Q: What does DFT (LDA) give for WMoS2Te2 (space group P3m1)?
A: The calculated band gap is 0.5 eV.

Q: What does DFT (LDA) give for ferroelectric orthorhombic ZrO2?
A: The calculated band gap is 3.8 eV.
In the lab, ZrO2 (P21/c) shows a band gap of 5.5 eV.

Task: estimate the WC result for a 2D form of WSSe (180°-twisted bilayer, S-on-Se stacking).
Answer: calculated band gap 1.1 eV

Q: What does PBE0@PBE give for Li2TaSbS6 (space group R3) (1 + 1 superlattice)?
A: The calculated band gap is 1.1 eV.